First-principles data

compound & symmetry & case & experiment & functional & remark & theoretical lowest direct bandgap [eV] \\
\hline
beta-tridymite silica & P63/mmc & external pressure of 4 GPa & SiO2 (P42/mnm) at ambient pressure: optical gap 8.75 eV (single crystal, 290 K, optical absorption threshold) & LDA & - & 5.411 \\
rhombohedral Sc2Ni2SnTe & R3m & external pressure of 6 GPa & - & LDA & - & 0.764 \\
MgSe & P63mc & - & MgSe (zinc blende, F-43m): band gap 4.05 eV (300 K) & HSE06@PBE & - & 3.419 \\
rhombohedral Zn2HfSnO6 & R3 & (11-20) plane strained biaxially by +1.6%, remaining dimensions unchanged & - & PBE0@PBE & - & 5.068 \\
tetragonal BaTiO3 & P4mm & +1% biaxial strain in the (001) plane, other dimensions held & unstrained BaTiO3 (tetragonal, P4mm): smallest direct gap 3.13 eV (single crystal, 298 K, from k^2 extrapolation, optical absorption edge) & HSE & - & 3.531 \\
tetragonal AlSi2NbO8 & I-4m2 & - & - & GGA-PBEsol & - & 3.407 \\
cubic In4SbP3 & P-43m & - & - & HSE & - & 0.649 \\
In2GaAl3P6 & P-4m2 & - & - & optB88-vdW & - & 1.674 \\
monoclinic ZrPtS4 & C2/m & (100) plane strained biaxially by +1.5%, remaining dimensions unchanged & - & HSE06@PBE & - & 1.621 \\
tetragonal Al4Bi2AsSb & P-42m & - & - & HSE06@PBE & - & 0.922 \\
ZrSSe & - & sheet, on the lattice of PtSSe & - & WC & - & 1.128 \\
tetragonal Hf2SnSiO8 & I-4m2 & biaxial ε_∥ = +2%, (100) plane & - & HSE06@PBE & - & 4.743 \\
diamond-cubic Si & Fd-3m & at 8 GPa & Si (Fd-3m) at ambient pressure: smallest direct gap 3.4 eV (298 K, at Γ) & GGA-PBEsol & - & 2.545 \\
orthorhombic arsenic pentoxide & Fdd2 & - & - & HSE06@PBE & - & 4.045 \\
tetragonal CsRbPb2I6 & P4/mmm & - & - & GGA-PBE & - & 1.220 \\
hexagonal SnSiO4 & P63mc & keeping the SiGeO4 lattice & - & GGA-PBEsol & doubtful & 4.314 \\